## trigonal Cu₂InAlO₄ (P3̄m1, trigonal), ε = -1.5% along [0001], all other strain components zero
PBE results
ΔE vs. the undeformed cell: 3.788 meV per atom
tension-positive uniaxial stress: -6.356 GPa

## Cu₂TeS₄, two-dimensional (2D) nanosheet
PBEsol results
remark: doubtful
mean bond length between the Te site and its 4 nearest neighbours: 2.327 angstrom

## PtNi3SiGe3 (Pm), -1.2% biaxial strain in the (001) plane
PBEsol results
unit-cell parameter a: 5.277 angstrom
unit-cell parameter b: 3.447 angstrom
lattice parameter c: 5.929 angstrom
density ρ: 9.502 g/cm3
⟨dNN⟩: 2.340 angstrom
d_min(Pt–first shell): 2.343 angstrom

## tetragonal Bi₂CrNiO₆ (P4mm, tetragonal)
PBEsol results
mean atomic volume: 12 Å³ per atom

## tetragonal MgSc₂Ga₂ (P4/mbm, tetragonal)
SCAN results
computed E_gap: 0.0 eV

## tetragonal Y₂AuO₄ (I4/mmm, tetragonal)
SevenNet-l3i5 (machine-learned potential) results
bulk modulus K: 137 GPa

## monoclinic BaSrTi₂O₆ (Pm, monoclinic), pressure: 4 GPa
GW (G₀W₀@PBE) results
computed E_gap: 3.6 eV
experiment: Ba0.5Sr0.5TiO3 (alloy, Pm-3m): optical gap 3.2 eV (film, spin-coated at 8000 rpm on Si, annealed at 850 C, Tauc plot from reflectance)

## trigonal BeCl₂ (P3̄m1, trigonal)
PBE+D3 results
mean atomic volume: 18 Å³ per atom
experiment: BeCl2 (Ibam): volume 22.58 Å³/atom (diffraction)

## tetragonal CaPbTi₂O₆ (P4/mmm, tetragonal), pressure: 8 GPa
PBEsol results
unit-cell parameter a: 5.428 angstrom
lattice parameter c: 3.835 angstrom
density ρ: 6.452 g/cm3
⟨dNN⟩: 2.074 angstrom
d_min(Ca–first shell): 2.682 angstrom
maximum distance from Ca to its first-shell neighbors: 2.714 angstrom

## hexagonal SrAu₅ (P6/mmm, hexagonal), uniaxial [0001] strain of -0.75%
PBE results
unit-cell parameter a: 5.709 angstrom
lattice parameter c: 4.646 angstrom
density ρ: 13.58 g/cm3
⟨dNN⟩: 2.923 angstrom
d_min(Sr–first shell): 3.296 angstrom
maximum distance from Sr to its first-shell neighbors: 3.680 angstrom
experiment: unstrained SrAu5 (P6/mmm): a = 5.627, c = 4.616 Å (diffraction)

## rhombohedral MgGa₂Sb₂ (R3̄m, rhombohedral)
MACE-MPA-0 (machine-learned potential) results
elastic stiffness constant C44: 11.94 GPa

## orthorhombic ordered GaTe₀.₇₅S₀.₂₅ (Cmmm, orthorhombic)
HSE06@PBE results
remark: doubtful: the step to a band edge, which was taken from another method's bands, may not hold here
computed E_gap: 0.6 eV

## orthorhombic ZnAl₂S₂Se₂ (Cmm2, orthorhombic)
PBEsol results
remark: doubtful: it includes the strain energy of another functional's geometry
formation enthalpy: -0.9 eV/atom

## Lu2Dy2Ni2C5 (Pmm2)
PBE results
remark: 4f levels left out
computed k-mesh bandgap (can be wider than the actual bandgap, values under 0.1 eV given as 0): 0.00 eV

## MgHg3S3Se (R3m)
PBE results
density ρ: 6.190 g/cm3
⟨dNN⟩: 2.564 angstrom
unit-cell parameter a: 4.243 angstrom
lattice parameter c: 41.36 angstrom
mean bond length between the Hg site and its 4 nearest neighbours: 2.624 angstrom

## rhombohedral PbLaTi₂O₆ (R32, rhombohedral), at the lattice parameters of PbLaFe₂O₆
PBEsol results
DOS near EF (about ±0.2 eV): 0.252 states/eV per atom

## monoclinic ScAgBr₄ (P2/m, monoclinic)
PET-OMat-S+D3(BJ) (machine-learned potential) results
G_VRH: 7.87 GPa
aggregate Young's modulus Y (VRH): 20.55 GPa
Poisson's ratio νH in the Hill approximation: 0.305

## hexagonal Co₂InCrO₅ (P6₃/mmc, hexagonal)
r2SCAN results
net magnetic moment μ: 0.0 μB per atom

## trigonal HfTaMoC₃ (P3̄m1, trigonal), ε = -2.25% along [112̄0], all other strain components zero
PET-MAD-S 1.6 (machine-learned potential) results
ΔE vs. the undeformed cell: 8.425 meV per atom
tension-positive uniaxial stress: -10.94 GPa

## orthorhombic GaNbO₄ (Pmc2₁, orthorhombic)
SevenNet-0 (machine-learned potential) results
remark: without LO-TO splitting
highest Γ-point phonon frequency: 938 1/cm

## hexagonal GaBNP (P6̄m2, hexagonal)
HSE06@PBE results
computed E_gap: 1.4 eV

## tetragonal CoIr (P4/mmm, tetragonal)
PW91 results
remark: doubtful: it includes the strain energy of another functional's geometry
E − E(P4/nmm order, 17% unlike pairs): -22.17 meV per atom

## monoclinic NbMnPb₂Si₂ (C2/m, monoclinic)
optB88-vdW results
net magnetic moment μ: 0.5 μB per atom

## hexagonal ordered Si₀.₅Ge₀.₅ (P6̄m2, hexagonal), -1% (101̄0) biaxial strain
r2SCAN results
mean atomic volume: 21 Å³ per atom